First-principles data

MACE-MPA-0 (machine-learned potential) run on Li2Pd3Zn (P4/mmm) finished: bulk modulus B = 79 GPa
PBEsol run on Ag2HgSiSe3Te (Cm), -0.75% biaxial strain in the (001) plane (remark: without LO-TO splitting) finished: maximum zone-center phonon frequency (no LO-TO splitting) = 395 cm⁻¹
PBEsol+U run on ZnAlGaO4 (Imma) (remark: doubtful: it includes the strain energy of another functional's geometry) finished: mixing energy relative to ZnGa2O4 and ZnAl2O4 in the Fd-3m structure = 7.279 meV/atom
MACE-MPA-0 (machine-learned potential) run on IrPt4 (I4/m), -1% uniaxial strain along [110] finished: E(ε) − E(0) = 0.960 meV/atom, σ (uniaxial, tension positive) = -2.021 GPa
r²SCAN run on Ir3Pb2Al (P4/mmm) finished: ΔEf = 0.08 eV per atom
r²SCAN run on RbK2InCl4 (P2/m), -1.5% biaxial strain in the (001) plane finished: E(ε) − E(0) = 0.968 meV/atom, mean in-plane stress σ∥ (positive = tensile) = -0.324 GPa
PBEsol run on SrMg2PtCd (I4mm) finished: ΔEf = -0.47 eV per atom
r²SCAN run on NbCu (P63/mmc) finished: in-plane ρλ product = 25.61 10⁻¹⁶ Ω m², ρ0 × λ (∥ c) = 27.80 10⁻¹⁶ Ω m²
r2SCAN+D3(BJ)-ATM run on Zn2TaN3 (Cmc21) finished: volume = 12.5 Å^3/atom
PBEsol run on lead hafnate (PbHfO3) (R3m), under an applied pressure of 10 GPa finished: volume = 13.3 Å^3/atom; vs lab value: PbHfO3 (Pbam) at ambient pressure: volume 14.10 Å³/atom (100 K, diffraction)
r2SCAN+D3(BJ)-ATM run on InSbS3 (Cmc21), +2.4% uniaxial strain along [010], other dimensions held finished: E(ε) − E(0) = 1.304 meV/atom, σ (uniaxial, tension positive) = 0.664 GPa
r²SCAN run on Cs2PbZn2Se4 (C2/m) (remark: without LO-TO splitting) finished: maximum zone-center phonon frequency (no LO-TO splitting) = 231 cm⁻¹
r²SCAN run on ZrV5O3 (P31m), lattice parameters set to ZrAg5O3 values finished: electronic DOS in a window of about ±0.2 eV centered on the Fermi energy = 0.487 states/eV per atom, spin polarization ratio near the Fermi energy = 22.50 %, largest atomic spin magnetic moment = 2.029 Bohr magnetons
r²SCAN run on Y3PS2 (P-3m1) finished: basal-plane resistivity due to electron-phonon scattering at 300 K = 20.62 micro-ohm cm, 300 K lattice-scattering resistivity along c = 19.79 micro-ohm cm, total EPC strength λ = 0.456, electronic mean free path at T = 300 K = 6.838 nm
r²SCAN run on SrPtGe2Si (I4mm) finished: basal-plane resistivity due to electron-phonon scattering at 300 K = 18.33 micro-ohm cm, 300 K lattice-scattering resistivity along c = 24.54 micro-ohm cm, total EPC strength λ = 0.472, electronic mean free path at T = 300 K = 8.607 nm
GFN1-xTB (tight binding) run on Pb7HgTe8 (Pmmm) (remark: without LO-TO splitting) finished: maximum zone-center phonon frequency (no LO-TO splitting) = 171 cm⁻¹
PET-OMat-S (machine-learned potential) run on IrAlF6 (R-3) finished: bulk modulus B = 41 GPa
r²SCAN run on germanium ditelluride (GeTe2) (Fdd2), +3% (001) biaxial strain finished: volume = 39.6 Å^3/atom
r2SCAN+SOC run on VCr2 (I4/mmm) finished: electronic DOS in a window of about ±0.2 eV centered on the Fermi energy = 0.492 states/eV per atom
r²SCAN run on CaRu2As2 (I4/mmm) finished: ΔEf = -0.74 eV per atom
HSE06 run on Ga4AlAs5 (I-4) finished: ΔEf = -0.50 eV per atom
optB88-vdW run on CuZn2Ge (Pmm2) finished: electronic DOS in a window of about ±0.2 eV centered on the Fermi energy = 0.306 states/eV per atom, mean Fermi speed = 9.426 10⁵ m/s
PBEsol run on Ta2MoC2Si (I4mm) finished: in-plane ρλ product = 9.378 10⁻¹⁶ Ω m², ρ0 × λ (∥ c) = 73.80 10⁻¹⁶ Ω m², isotropic Poisson ratio (VRH) = 0.273, longitudinal wave speed cL in a polycrystal = 6.014 km/s, transverse wave speed cT in a polycrystalline solid = 3.358 km/s, Debye temperature (elastic) = 471.1 K
HSE06 run on Ba4SSe3 (R-3m) finished: computed direct band gap = 3.124 eV